Simulation summary

At the DFT (PBEsol) level, As2BaSr2 (space group P-3m1, no. 164) shows a Hill shear modulus of 15.28 GPa, a polycrystalline Young's modulus (Hill) of 39.42 GPa, a second-order elastic constant C11 of 59.40 GPa, a second-order elastic constant C12 of 28.67 GPa, a second-order elastic constant C13 of 26.26 GPa and a second-order elastic constant C44 of 26.59 GPa.
According to SevenNet-0 (machine-learned potential), Al2Au2SSe3 (space group P1, no. 1) has a Hill shear modulus of 20.82 GPa, a polycrystalline Young's modulus (Hill) of 55.18 GPa, a highest Γ-point phonon frequency of the simulation cell of 344.7 1/cm, an energy of mixing ΔE_mix (reference states: AuAlS2 and AuAlSe2, both in space group P2/c) of 4.993 meV atom⁻¹, a νH of 0.325 and a longitudinal wave velocity of the polycrystalline aggregate of 3.440 km/s.
According to DFT (PBEsol), ordered Hf0.75Ti0.25Se2 (space group P1, no. 1) has a Hill shear modulus of 31.29 GPa, a polycrystalline Young's modulus (Hill) of 78.49 GPa, a highest Γ-point phonon frequency of the simulation cell of 251.8 1/cm, an energy of mixing ΔE_mix (reference states: HfSe2 and TiSe2, both in space group P21/c) of 9.052 meV atom⁻¹, a νH of 0.254 and a longitudinal wave velocity of the polycrystalline aggregate of 3.505 km/s.
At the MACE-MPA-0 (machine-learned potential) level, CdI4Na2 (space group Cmmm, no. 65) shows a Hill shear modulus of 5.86 GPa, a polycrystalline Young's modulus (Hill) of 14.82 GPa, a νH of 0.264, a longitudinal wave velocity of the polycrystalline aggregate of 2.112 km/s, a transverse elastic wave velocity in the polycrystal of 1.196 km/s and a Debye temperature ΘD from the average sound velocity of 117.2 K.
According to MACE-MPA-0 (machine-learned potential), Al3NiPdPtZr3 (space group P-6, no. 174) has a Hill shear modulus of 40.92 GPa, a polycrystalline Young's modulus (Hill) of 111.3 GPa, a second-order elastic constant C11 of 188.8 GPa, a second-order elastic constant C12 of 92.25 GPa, a second-order elastic constant C13 of 124.1 GPa and a second-order elastic constant C33 of 140.8 GPa.
At the PET-OMat-S (machine-learned potential) level, C3W4 (space group R3m, no. 160) shows a Hill shear modulus of 115.6 GPa, a polycrystalline Young's modulus (Hill) of 311.3 GPa, a second-order elastic constant C11 of 483.0 GPa, a second-order elastic constant C12 of 237.8 GPa, a second-order elastic constant C13 of 283.2 GPa and a second-order elastic constant C33 of 477.5 GPa.
According to r2SCAN meta-GGA, Be4KLi2NaP2Sb2 (space group Cm, no. 8) has a Hill shear modulus of 28.72 GPa, a polycrystalline Young's modulus (Hill) of 71.15 GPa, a highest Γ-point phonon frequency of the simulation cell of 618.6 1/cm, a νH of 0.238, a longitudinal wave velocity of the polycrystalline aggregate of 5.205 km/s and a transverse elastic wave velocity in the polycrystal of 3.050 km/s.
At the PET-OMAD-S (machine-learned potential) level, MgZnSn2As4 (space group I-4) shows a Hill shear modulus of 24.05 GPa, a polycrystalline Young's modulus (Hill) of 62.69 GPa, a highest Γ-point phonon frequency of the simulation cell of 298.2 1/cm, an energy of mixing ΔE_mix (reference states: ZnSnAs2 and MgSnAs2, both in space group I-42d) of 7.556 meV atom⁻¹, a νH of 0.303 and a longitudinal wave velocity of the polycrystalline aggregate of 4.149 km/s.
According to MACE-MPA-0 (machine-learned potential), AgN2NaO6 (space group R-3, no. 148) has a Hill shear modulus of 9.69 GPa, a polycrystalline Young's modulus (Hill) of 25.94 GPa, a highest Γ-point phonon frequency of the simulation cell of 1294 1/cm, an energy of mixing ΔE_mix (reference states: NaNO3 and AgNO3, both in space group R-3c) of -0.636 meV atom⁻¹, a νH of 0.338 and a longitudinal wave velocity of the polycrystalline aggregate of 3.580 km/s.
According to r2SCAN meta-GGA, Ba2NbO6Tl (space group I4/m, no. 87) has a Hill shear modulus of 43.01 GPa, a polycrystalline Young's modulus (Hill) of 117.1 GPa, a second-order elastic constant C11 of 219.8 GPa, a second-order elastic constant C12 of 86.97 GPa and a second-order elastic constant C13 of 106.0 GPa.
At the DFT (PBEsol) level, RbLi2Bi (space group R-3m) shows a Hill shear modulus of 11.76 GPa, a polycrystalline Young's modulus (Hill) of 28.22 GPa, a second-order elastic constant C11 of 54.75 GPa, a second-order elastic constant C12 of 8.31 GPa, a second-order elastic constant C13 of 1.31 GPa and a second-order elastic constant C33 of 23.59 GPa.
At the DFT (PBEsol) level, C2GaNb4P (space group P-6m2, no. 187) shows a Hill shear modulus of 123.7 GPa, a polycrystalline Young's modulus (Hill) of 309.4 GPa, a second-order elastic constant C11 of 347.6 GPa, a second-order elastic constant C12 of 99.20 GPa, a second-order elastic constant C13 of 166.2 GPa and a second-order elastic constant C33 of 306.8 GPa.
At the PET-OMat-S (machine-learned potential) level, Yb4AgPt3Sb4 (space group P-43m) shows a Hill shear modulus of 36.47 GPa, a polycrystalline Young's modulus (Hill) of 96.55 GPa, a highest Γ-point phonon frequency of the simulation cell of 156.7 1/cm, an energy of mixing ΔE_mix (reference states: YbPtSb and YbAgSb, both in space group F-43m) of -8.589 meV atom⁻¹, a νH of 0.324 and a longitudinal wave velocity of the polycrystalline aggregate of 3.587 km/s.
At the PET-OMat-S (machine-learned potential) level, Ti2Ag2Cu2InAl (space group P-4m2) shows a Hill shear modulus of 34.33 GPa, a polycrystalline Young's modulus (Hill) of 93.58 GPa, a second-order elastic constant C11 of 185.8 GPa, a second-order elastic constant C12 of 49.74 GPa, a second-order elastic constant C13 of 105.8 GPa and a second-order elastic constant C33 of 129.7 GPa.
According to MACE-MPA-0 (machine-learned potential), In2La3Si (space group P-3m1, no. 164) has a Hill shear modulus of 16.51 GPa, a polycrystalline Young's modulus (Hill) of 44.95 GPa, a second-order elastic constant C11 of 77.86 GPa, a second-order elastic constant C12 of 51.62 GPa, a second-order elastic constant C13 of 29.39 GPa and a second-order elastic constant C33 of 109.4 GPa.
According to MACE-MPA-0 (machine-learned potential), TaW2Ti2 (space group I4/mmm) has a Hill shear modulus of 46.22 GPa, a polycrystalline Young's modulus (Hill) of 122.8 GPa, a second-order elastic constant C11 of 249.0 GPa, a second-order elastic constant C12 of 89.47 GPa, a second-order elastic constant C13 of 77.66 GPa and a second-order elastic constant C33 of 138.8 GPa.
According to SevenNet-0 (machine-learned potential), ZnP2 (space group Pna21) has a Hill shear modulus of 14.04 GPa, a polycrystalline Young's modulus (Hill) of 38.31 GPa, a highest Γ-point phonon frequency of the simulation cell of 349.8 1/cm, a νH of 0.364, a longitudinal wave velocity of the polycrystalline aggregate of 4.336 km/s and a transverse elastic wave velocity in the polycrystal of 2.005 km/s. When ZnP2 (P41212) is measured, the shear modulus is 39.3 GPa (single crystal, ultrasonic velocities).
At the MACE-MPA-0 (machine-learned potential) level, MoNb2P6V2W (space group R3, no. 146) shows a Hill shear modulus of 135.9 GPa, a polycrystalline Young's modulus (Hill) of 339.4 GPa, a second-order elastic constant C11 of 364.4 GPa, a second-order elastic constant C12 of 136.3 GPa, a second-order elastic constant C13 of 152.2 GPa and a second-order elastic constant C33 of 418.1 GPa.
According to DFT (PBEsol), RbScGeBr6 (space group P312) has a Hill shear modulus of 4.93 GPa, a polycrystalline Young's modulus (Hill) of 13.17 GPa, a second-order elastic constant C11 of 27.26 GPa, a second-order elastic constant C12 of 15.50 GPa, a second-order elastic constant C13 of 9.69 GPa and a second-order elastic constant C33 of 11.77 GPa.
At the HSE06 hybrid DFT level, AlGaMn (space group P42/mmc, no. 131) (remark: doubtful) shows a Hill shear modulus of 41.75 GPa, a polycrystalline Young's modulus (Hill) of 101.8 GPa, a second-order elastic constant C11 of 146.3 GPa, a second-order elastic constant C12 of -18.88 GPa, a second-order elastic constant C13 of 39.91 GPa and a second-order elastic constant C33 of 140.3 GPa.
At the PET-OMAD-S+D3(BJ) (machine-learned potential) level, BeCdHgS3 (space group Cm, no. 8) shows a Hill shear modulus of 24.52 GPa, a polycrystalline Young's modulus (Hill) of 66.14 GPa, a νH of 0.349, a longitudinal wave velocity of the polycrystalline aggregate of 4.277 km/s, a transverse elastic wave velocity in the polycrystal of 2.062 km/s and a Debye temperature ΘD from the average sound velocity of 253.9 K.
At the PET-OMat-S (machine-learned potential) level, Al2Ir3Zr2 (space group R-3m, no. 166) shows a Hill shear modulus of 48.68 GPa, a polycrystalline Young's modulus (Hill) of 133.1 GPa, a second-order elastic constant C11 of 263.5 GPa, a second-order elastic constant C12 of 130.5 GPa, a second-order elastic constant C13 of 119.0 GPa and a second-order elastic constant C33 of 243.9 GPa.
At the SevenNet-l3i5 (machine-learned potential) level, MgCdZnMoO6 (space group R3) shows a Hill shear modulus of 52.07 GPa, a polycrystalline Young's modulus (Hill) of 136.9 GPa, a second-order elastic constant C11 of 224.2 GPa, a second-order elastic constant C12 of 106.8 GPa, a second-order elastic constant C13 of 75.49 GPa and a second-order elastic constant C33 of 166.2 GPa.
According to GFN1-xTB (tight binding), AsB4N2P (space group Pm, no. 6) has a Hill shear modulus of 171.7 GPa, a polycrystalline Young's modulus (Hill) of 407.6 GPa, a highest Γ-point phonon frequency of the simulation cell of 967.8 1/cm, a νH of 0.187, an empirically predicted hardness HV of 25.93 GPa and a longitudinal wave velocity of the polycrystalline aggregate of 10.54 km/s.